La2Y2BiSb [Imma] / r²SCAN+SOC / density of states within about 0.4 eV of the Fermi level 0.897 states/eV per atom / energy of mixing from LaYBi and LaYSb in the P4/nmm structure 1.855 meV/atom
Sr6Cu2AuBi3 [Immm] / HSE06 / volume 31.8 Å³/atom
Ta3Ga2 [P4/mbm] / PBEsol (remark: without LO-TO splitting) / highest zone-center phonon 312 cm-1
pyrochlore cadmium pyrotantalate / r2SCAN / static dielectric constant 118.5
MgBi2O6 [P-31m] / PET-OMAD-S (machine-learned potential) / bulk modulus 91 GPa
MgCd2Hg2Se5 [I-4m2], -2.4% uniaxial deformation along [110] / r2SCAN / calculated smallest direct gap 0.448 eV
Ga2Te2BrI [Cm] / DD-r²SCANH / calculated smallest direct gap 2.345 eV
Ba2H3Cl [P-3m1] / LAK / volume 21.1 Å³/atom
La4Mg3Ga [R-3m], ε = +3% along [1-100], all other strain components zero / HSEsol / calculated band gap 0.00 eV
Co3Ag2Cu3 [P3m1] / r2SCAN / lowest optical phonon at the zone centre (negative if imaginary) 31.92 cm⁻¹
Sn2AsTe [R-3m] / MACE-MPA-0 (machine-learned potential) / formation energy -0.17 eV/atom
RuPdO2 [R-3m] / PBEsol / resistivity times mean free path, ρλ (in the basal plane) 5.958 10⁻¹⁶ Ω m²
indium monosulfide (InS) [Pnnm] / LDA (remark: doubtful: it relaxed to a cell whose proportions differ from the given one's by over 8%) / calculated band gap 0.63 eV [measured: band gap 2.07 eV (orthorhombic, 4.2 K)]
LiAgS [F-43m] / r2SCAN / volume 17.9 Å³/atom
BaSrZnTeO6 [F-43m] / HSE06 / calculated band gap 3.01 eV
Ni2CuIn [I4/mmm] / PBEsol / resistivity at 300 K 4.4 μΩ cm
SrCaMgTe3 [C2/c] / PBEsol+D3(BJ) / volume 29.9 Å³/atom
Cu2HgSiS4 [Pc], [001], [010] shear strain component = +1.5% / r2SCAN / energy relative to the unstrained cell 0.370 meV/atom / shear stress 0.411 GPa
barium zincate (BaZnO2) [P3_121] / optB86b-vdW / volume 16.8 Å³/atom [measured: volume 16.84 Å³/atom (diffraction)]
Ru2Ni [P-3m1], under biaxial strain of +1.6% in the (0001) plane / HSE06 / calculated band gap 0.00 eV
TiRh2Ga [I4/mmm] / mBEEF / density of states within about 0.2 eV of the Fermi level 0.275 states/eV per atom / mean Fermi velocity 6.248 10⁵ m/s
SrMgSb [I4/mmm], 2 GPa / r2SCAN / lattice constant a 4.544 Å / lattice constant c 16.51 Å / density 4.552 g/cm³ / mean distance to the nearest neighbour 3.146 Å / shortest distance from Sb to its first shell of neighbours 3.074 Å / longest distance from Sb to its first shell of neighbours 3.404 Å
Rh2PdSn [I4/mmm] / PBEsol / density of states within about 0.2 eV of the Fermi level 1.295 states/eV per atom / mean Fermi velocity 2.597 10⁵ m/s / shear modulus (Hill average) 71.43 GPa / Young's modulus (Hill average) 192.8 GPa / elastic constant C11 286.9 GPa / elastic constant C12 156.9 GPa
KCuCl2 [I-42d], under biaxial strain of -0.75% in the (001) plane / PBEsol / energy relative to the unstrained cell 0.414 meV/atom / mean in-plane stress, positive in tension -0.376 GPa
CsCl-type iron monosilicide, under biaxial strain of +1% in the (110) plane / TPSS (remark: doubtful) / mean Fermi velocity 1.536 10⁵ m/s
InAl3Ga3P4Sb3 [Cm] / r2SCAN / volume 24.5 Å³/atom
YTiNi4Ga2 [P-6m2] / AM05 / formation energy -0.54 eV/atom
Cu3AsTe2Se2 [C2] / PBEsol / volume 23.3 Å³/atom
Rb3AgMg4Sb4 [I4mm] / PBEsol / highest zone-centre vibration of the computed cell 297.3 cm⁻¹
SrCaNI [R-3m] / AM05 / electron effective mass 0.52 m_e
LiCd2AlS4 [I-42m] / HSE06 / electron effective mass 0.25 m_e
TaRuN [P4/nmm] / r²SCAN+rVV10 / volume 11.9 Å³/atom